monoclinic Li2HgCr2O8 (space group C2/m) / r²SCAN / density 4.64 g/cm³ / energy above competing phases 39 meV/atom / cohesive energy 4.29 eV/atom
RbCeS2 (space group R-3m) / r²SCAN / shear modulus 23.9 GPa / Young's modulus 60 GPa
rhombohedral Ba2NiTaO6 (space group R-3m), compare: mixture / PBEsol / volume in PBEsol 13.57 Å³ per atom / formation energy in PBEsol -2.514 eV per atom / largest moment on an atom in PBEsol 1.58 μB
YCrO2S (space group Imma) / r²SCAN / density 4.93 g/cm³ / energy above competing phases 218 meV/atom / cohesive energy 5.78 eV/atom
monoclinic ErNi2B2 (space group C2/c) / PBE / bulk modulus 166 GPa
monoclinic NaCu3S2 (space group C2/m) / r2SCAN+rVV10 / lowest optical vibration at Γ 21 cm⁻¹ / highest vibration at Γ, with the longitudinal shift 331 cm⁻¹
orthorhombic Li2MnS2 (space group I2_12_12_1) / r²SCAN / volume 18.2 Å³ per atom
rhombohedral SrHfO3 (space group R-3c) / DD-r2SCANH with spin-orbit coupling / excess of the least direct gap over the band gap by DD-r2SCANH 0.00 eV
rhombohedral TeO3 (space group R-3c) / PBE / computed least direct gap 1.21 eV
Hf3Pt4 (space group R-3) / r²SCAN / magnetic moment 0.00 μB per atom
monoclinic C2HO2NS2 (space group P2_1/c) / rev-vdW-DF2 / computed least direct gap 2.92 eV
pyrite-type CuS2 / r²SCAN / formation energy -0.18 eV per atom
ikaite (CaCO3·6H2O) / r2SCAN+D3 / computed least direct gap 5.69 eV
ScCoGa (space group Pnma) / PBE / shear modulus 35.5 GPa / Young's modulus 97 GPa
hexagonal Y2NiAs2 (space group P6_3/mmc) / r²SCAN / formation energy -1.42 eV per atom
NaOH (space group P63/m) / PBE / volume 14.9 Å³ per atom; vs measured: NaOH (P21/m): volume 10.98 Å³/atom (diffraction)
cubic La4SbSe3 (space group Pm-3m) / PBE / formation energy -1.80 eV per atom
tetragonal RaAl2O4 (space group I-4) / r²SCAN / density 4.90 g/cm³ / energy above competing phases 56 meV/atom / cohesive energy 6.09 eV/atom
trigonal Ni2TeO6 (space group P-31m) / r²SCAN / computed band gap 0.00 eV
tetragonal NiOsAl2 (space group I4/mmm) / r²SCAN / formation energy -0.58 eV per atom
ScRh3B (space group Pmm2) / PBEsol / volume 13.6 Å³ per atom; vs measured: ScRh3B (Pm-3m): volume 13.56 Å³/atom (diffraction)
trigonal TaNiPt (space group P3_112) / r²SCAN / volume 14.5 Å³ per atom
beta-pyrochlore CsOs2O6 / PBE / computed band gap 0.00 eV; vs measured: band gap 0 eV (β-pyrochlore, a metal, no gap)
PbSbF9 (space group C2/c) / r²SCAN / formation energy -2.23 eV per atom